Simulation summary

DFT (r2SCAN) run on GaAlInB2N5 (Cm), -0.8% biaxial strain in the (001) plane (remark: without LO-TO splitting) finished: highest optical phonon frequency at Γ = 1012 1/cm
hybrid DFT (HSE06) run on SrTiO3 (strontium titanium oxide) (R-3), (10-10) plane strained biaxially by +1.5% finished: calculated band-gap energy = 5.31 eV; vs observed: unstrained SrTiO3 (Pm-3m): band gap = 3.2 eV (298 K)
DFT (r2SCAN) run on Ca2Pd3Si (R-3m) finished: mean density of states in a window of roughly ±0.2 eV centred on E_F = 0.275 states/eV per atom
hybrid DFT (HSE06) run on Cr3VCN (Imm2) finished: calculated band-gap energy = 0.00 eV
r2SCAN+D3(BJ)-ATM run on Ca2MgN2 (calcium magnesium nitride) (C2/m), (001) plane strained biaxially by -1% finished: ΔE vs. the undeformed cell = 1.775 meV per atom, ⟨σ_∥⟩ (tension positive) = -1.686 GPa
TM run on LaMn2Si2 (lanthanum manganese silicide) (I4/mmm) finished: calculated band-gap energy = 0.00 eV
PET-OMat-S+D3(BJ) (machine-learned potential) run on CaSe3 (calcium selenide) (Cmcm) (remark: doubtful: it relaxed to a cell whose proportions differ from the given one's by over 8%) finished: maximum phonon frequency at Γ (simulation cell) = 248.2 1/cm
hybrid DFT (HSE06) run on WAu6Sn (P4/mmm) finished: mean density of states in a window of roughly ±0.2 eV centred on E_F = 0.354 states/eV per atom
DFT (r2SCAN) run on Ca2Cu4Se3S (Cm) finished: calculated band-gap energy = 1.24 eV
MACE-MPA-0+D3(BJ) (machine-learned potential) run on Mg2SeTe (R-3m) finished: wavenumber of the lowest-lying optical phonon at the Brillouin zone centre (negative if imaginary) = 81.49 1/cm
DFT-PBEsol run on HgZn2Se3 (mercury zinc selenide) (C2) finished: m_h* (harmonic average over directions) = 0.405 m₀, G_H = 25.25 GPa, E_Hill = 65.54 GPa, Hill-averaged Poisson ratio = 0.298, v_L (polycrystal) = 3.495 km/s
hybrid DFT (HSE06) run on ScAlN2 (scandium aluminum nitride) (P4/mmm) finished: calculated band-gap energy = 1.82 eV
optB88-vdW run on Ag2ZnSnS4 (silver zinc tin sulfide) (I-42m) (remark: doubtful: the gap is so narrow that the bands may be crossed or inverted) finished: calculated minimum direct band gap = 0.122 eV
r2SCAN+D3(BJ) run on Pt4S2Se5Te (P3m1) finished: wavenumber of the lowest-lying optical phonon at the Brillouin zone centre (negative if imaginary) = 20.43 1/cm
hybrid DFT (HSE06) run on GaSbO4 (F-43m) finished: heat of formation = -1.38 eV/atom
PBEsol+SOC run on MnWO4 (manganese tungsten oxide) (P-1) (remark: not the ground state) finished: magnetic moment per atom = 0.83 μ_B/atom
hybrid DFT (HSE06) run on LiCuTe (lithium copper telluride) (F-43m) finished: calculated band-gap energy = 2.13 eV
hybrid DFT (HSE06) run on intermetallic YAg5 (F-43m) finished: mean density of states in a window of roughly ±0.2 eV centred on E_F = 0.486 states/eV per atom
MACE-MPA-0+D3(BJ) (machine-learned potential) run on Mg2Ge2PAs3 (C2) finished: G_H = 19.84 GPa, E_Hill = 54.03 GPa, Hill-averaged Poisson ratio = 0.362, v_L (polycrystal) = 4.831 km/s, polycrystalline transverse sound velocity = 2.248 km/s, θ_D from elastic constants = 262.1 K
DFT (LDA) run on intermetallic Mo2Fe (P-3m1), P = 2.5 GPa finished: magnetic moment per atom = 0.62 μ_B/atom
DFT (r2SCAN) run on BeCd3S2Te2 (Cm) finished: density = 5.212 g/cm3, average nearest-neighbor distance ⟨d_NN⟩ = 2.429 angstrom, unit cell dimension a = 13.93 angstrom, length of lattice vector b = 4.187 angstrom, lattice parameter c = 7.398 angstrom, β (conventional cell) = 100.7 degrees
WC run on A15 V3Al finished: magnetic moment per atom = 0.00 μ_B/atom
DFT (r2SCAN) run on alpha′-Ag3In (Pm-3m) finished: unit cell dimension a = 4.188 angstrom, density = 9.908 g/cm3, average nearest-neighbor distance ⟨d_NN⟩ = 2.962 angstrom; vs observed: a = 4.144 Å (diffraction)
DFT (r2SCAN) run on In4S5Te (C2/m) finished: calculated band-gap energy = 0.00 eV